formula, symmetry, case, observed, theory, remark, result
Sc1 Si3, #63, -, -, r2SCAN, -, average volume per atom 16.7 Å³/atom
Ac2 Ga2 Te1, #166, -, -, HSE06, -, calculated band gap E_g 0.00 eV
fergusonite yttrium niobate, #15, -, volume = 12.36 Å³/atom (diffraction), r2SCAN, -, average volume per atom 12.3 Å³/atom
Ga1 Hg1 Sb1 Te1, #160, chlorine in an interstitial position (Clᵢ), -, a hydrogen-like model (on r2SCAN+rVV10's band mass), a hydrogen-like estimate, "donor ionization energy ΔE_D from the conduction band edge 0.00 eV; trap depth of the deepest defect level, relative to the nearest band edge 0.00 eV"
TiVO3, R3c, -, -, r2SCAN+U+rVV10, -, density 4.72 g cm⁻³; ΔE vs. competing phases 15 meV/atom
Cl7 Cs2 Mn2, #65, -, -, r2SCAN+U+rVV10, -, formation energy from the elements -1.72 eV per atom
Br6 Li2 Mo1, #148, -, -, HSE06, -, calculated band gap E_g 0.95 eV
Ga7 Pt8 Sb1 Sn8, #216, -, -, r2SCAN, -, formation energy from the elements -0.52 eV per atom